We ran DFT-HSE06 on CdAsP [Pna21] and found that its calculated electronic band gap is 1.83 eV. We ran r2SCAN+U on monoclinic Nd2Ti2O7 [P21, #4] and found that its mean atomic volume is 12.4 Å3/atom. In experiments on it, the volume is 12.26 Å³/atom (293 K, diffraction). When the (1 1 0) facet of tetragonal MgAuGa [P4/nmm, #129] is calculated with DFT-r2SCAN, the γ_surf is 0.67 J/m^2. When tetragonal ErScNb2Ru4 [P4/mmm, #123] is calculated with DFT-r2SCAN, the elastic shear modulus is 87 GPa and the Young modulus is 228 GPa.